Simulation summary

Calculations on vacancy-ordered double perovskite cesium hexabromostannate with PET-OMat-S (machine-learned potential) yield a VRH shear modulus G of 3.72 GPa, a Young's modulus E in the Hill approximation of 9.66 GPa, a C11 of 11.65 GPa, a C12 of 6.19 GPa, a C44 of 4.57 GPa and a Voigt-Reuss-Hill Poisson ratio ν_VRH of 0.299. Calculations on AlCr2NbS6 [#146] with PET-OMat-S (machine-learned potential) yield a VRH shear modulus G of 47.59 GPa, a Young's modulus E in the Hill approximation of 117.3 GPa, a C11 of 144.5 GPa, a C12 of 43.42 GPa, a C13 of 45.54 GPa and a C33 of 105.8 GPa. With Tersoff (force field), we obtain for zinc-blende Si0.5Ge0.5 a VRH shear modulus G of 56.96 GPa, a Young's modulus E in the Hill approximation of 140.1 GPa and a relative energy vs. the P63mc polymorph of -1.67 meV/atom. Calculations on h-BN [P63/mmc] with rev-vdW-DF2 yield a VRH shear modulus G of 92.93 GPa, a Young's modulus E in the Hill approximation of 227.8 GPa, a relative energy vs. the P-6m2 polymorph of 2.36 meV/atom and a Voigt-Reuss-Hill Poisson ratio ν_VRH of 0.226. Experiment gives it a Young's modulus of 84 GPa (hexagonal, ceramic) and a Poisson's ratio of 0.2 (hexagonal (h-BN)). Experiment gives BN (zincblende, F-43m) a shear modulus of 399 GPa (single crystal, Brillouin scattering). With GFN1-xTB (tight binding), we obtain for MoSSe [#164] (remark: doubtful: it relaxed to a cell whose proportions differ from the given one's by over 8%) a VRH shear modulus G of 22.70 GPa, a Young's modulus E in the Hill approximation of 58.76 GPa, a C11 of 135.8 GPa, a C12 of 35.71 GPa and a C13 of 10.56 GPa. Calculations on Co3LuP2 [#191] with PET-OMat-S (machine-learned potential) yield a VRH shear modulus G of 86.85 GPa, a Young's modulus E in the Hill approximation of 223.6 GPa, a C11 of 288.1 GPa, a C12 of 94.09 GPa, a C13 of 113.9 GPa and a C33 of 374.4 GPa. With PET-OMat-S (machine-learned potential), we obtain for RhNiAl2 [C2/m] a VRH shear modulus G of 48.83 GPa, a Young's modulus E in the Hill approximation of 132.0 GPa, a Voigt-Reuss-Hill Poisson ratio ν_VRH of 0.352, a longitudinal acoustic velocity (polycrystalline average) of 5.670 km s⁻¹, a speed of sound (shear waves, polycrystal) of 2.712 km s⁻¹ and a Debye temperature ΘD from the average sound velocity of 381.5 K. Calculations on tin disulfide [#227] with DFT (LDA) yield a VRH shear modulus G of 30.47 GPa, a Young's modulus E in the Hill approximation of 74.94 GPa, a C11 of 74.12 GPa, a C12 of 32.26 GPa and a C44 of 39.19 GPa. Calculations on Y2Sc3GaN6 [P3m1] with SevenNet-l3i5 (machine-learned potential) yield a VRH shear modulus G of 99.07 GPa, a Young's modulus E in the Hill approximation of 251.4 GPa, a C11 of 316.9 GPa, a C12 of 122.0 GPa, a C13 of 100.9 GPa and a C33 of 350.6 GPa. With SevenNet-l3i5 (machine-learned potential), we obtain for L12 Ni3Pt [#221] a VRH shear modulus G of 76.64 GPa, a Young's modulus E in the Hill approximation of 205.2 GPa, a C11 of 279.5 GPa, a C12 of 178.8 GPa, a C44 of 101.6 GPa and a Voigt-Reuss-Hill Poisson ratio ν_VRH of 0.339. Calculations on MoCo [Pm-3m] with DFT (r2SCAN) (remark: not the ground state; doubtful) yield a VRH shear modulus G of 51.32 GPa, a Young's modulus E in the Hill approximation of 143.6 GPa, a C11 of 245.0 GPa, a C12 of 231.8 GPa, a C44 of 140.8 GPa and a Voigt-Reuss-Hill Poisson ratio ν_VRH of 0.399. Calculations on Ge3Si3N8 [R-3m] with PET-MAD-S 1.6 (machine-learned potential) yield a VRH shear modulus G of 215.8 GPa, a Young's modulus E in the Hill approximation of 515.0 GPa, a C11 of 614.4 GPa, a C12 of 142.1 GPa, a C13 of 89.91 GPa and a C33 of 645.8 GPa. With DFT (PBEsol), we obtain for lithium scandium tetrafluoride [#65] (at 1 GPa) a VRH shear modulus G of 33.31 GPa and a Young's modulus E in the Hill approximation of 85.92 GPa. Calculations on Ge3Sb4 [#176] with PET-OMat-S (machine-learned potential) yield a VRH shear modulus G of 8.61 GPa, a Young's modulus E in the Hill approximation of 23.23 GPa, a C11 of 31.75 GPa, a C12 of 19.69 GPa, a C13 of 21.86 GPa and a C33 of 44.40 GPa. Calculations on KNaSe [#129] with DFT (r2SCAN) yield a VRH shear modulus G of 11.10 GPa, a Young's modulus E in the Hill approximation of 28.35 GPa, a C11 of 35.69 GPa, a C12 of 14.53 GPa and a C13 of 12.98 GPa. With PET-OMAD-S (machine-learned potential), we obtain for BiNa3Se3 [#198] a VRH shear modulus G of 12.43 GPa, a Young's modulus E in the Hill approximation of 31.42 GPa, a C11 of 42.41 GPa, a C12 of 12.05 GPa, a C44 of 10.88 GPa and a Voigt-Reuss-Hill Poisson ratio ν_VRH of 0.264. Calculations on ScYN2 [P4/mmm] with RPBE yield a VRH shear modulus G of 128.9 GPa, a Young's modulus E in the Hill approximation of 307.1 GPa, a C11 of 340.4 GPa, a C12 of 67.82 GPa and a C13 of 87.18 GPa. Calculations on Zn4GeSiO8 [P3m1] with rigid-ion Morse (force field) yield a VRH shear modulus G of 36.59 GPa, a Young's modulus E in the Hill approximation of 99.28 GPa, a C11 of 139.8 GPa, a C12 of 99.02 GPa, a C13 of 65.95 GPa and a C33 of 338.9 GPa. With DFT (PBEsol), we obtain for BaSnHf2O6 [P4/mmm] a VRH shear modulus G of 93.75 GPa, a Young's modulus E in the Hill approximation of 239.1 GPa, a C11 of 346.1 GPa, a C12 of 96.18 GPa and a C13 of 89.40 GPa. Calculations on ordered WGe0.5Si1.5 [#12] with SevenNet-0 (machine-learned potential) yield a VRH shear modulus G of 58.96 GPa and a Young's modulus E in the Hill approximation of 160.4 GPa. With DFT (PBE), we obtain for ordered Al0.25In0.75Bi [#215] (remark: doubtful) a VRH shear modulus G of 12.13 GPa, a Young's modulus E in the Hill approximation of 32.36 GPa, a C11 of 46.36 GPa, a C12 of 25.41 GPa, a C44 of 13.39 GPa and a Voigt-Reuss-Hill Poisson ratio ν_VRH of 0.334. With MACE-MPA-0 (machine-learned potential), we obtain for Ba2TiRuO6 [P4/mmm] a VRH shear modulus G of 76.77 GPa, a Young's modulus E in the Hill approximation of 198.9 GPa, a C11 of 265.9 GPa, a C12 of 97.73 GPa, a C13 of 120.6 GPa and a C33 of 247.3 GPa. With DFT (PBEsol), we obtain for chalcopyrite lithium indium telluride a VRH shear modulus G of 10.45 GPa, a Young's modulus E in the Hill approximation of 27.73 GPa, a C11 of 33.72 GPa, a C12 of 19.65 GPa and a C13 of 23.86 GPa. Calculations on Mn7Co [Cmmm] with MACE-MPA-0 (machine-learned potential) yield a VRH shear modulus G of 75.99 GPa, a Young's modulus E in the Hill approximation of 177.2 GPa, a Voigt-Reuss-Hill Poisson ratio ν_VRH of 0.166, a longitudinal acoustic velocity (polycrystalline average) of 4.790 km s⁻¹, a speed of sound (shear waves, polycrystal) of 3.031 km s⁻¹ and a Debye temperature ΘD from the average sound velocity of 444.6 K.